{"compound": "Zr4GaPN2", "space_group": "P-6m2, hexagonal", "system": "neutral V_{P}, 32-atom cell, from the pure elements", "method": "HSE06 hybrid DFT", "remark": "doubtful: it includes the strain energy of another functional's geometry", "defect formation energy [eV]": 3.28}
{"compound": "SrCaGe", "space_group": "P4/nmm, tetragonal", "method": "optPBE-vdW", "volume [Å³/atom]": 31.8, "lab value": "SrCaGe (Pnma): volume = 30.77 Å³/atom (diffraction)"}
{"compound": "ScCuGe(10-10)", "space_group": "P-62m, hexagonal", "system": "11.1 Å film", "method": "r2SCAN+SOC", "theoretical band gap [eV]": 0.00}
{"compound": "Ca3AuIn3Ge2", "space_group": "P-62m", "system": "(10-10) surface, 6.3 Å film", "method": "r2SCAN meta-GGA", "work function [eV]": 3.51}